Simulation summary

compound & symmetry & case & functional & atomic volume [Å³/atom] & experiment \\
\hline
V$_{2}$CO & R$\bar{3}$m & at p = 6 GPa & PET-OMat-S (machine-learned potential) & 9.7 & - \\
Sr2AuN & Cmcm & - & DFT-LDA & 21.9 & volume 23.61 Å³/atom (diffraction) \\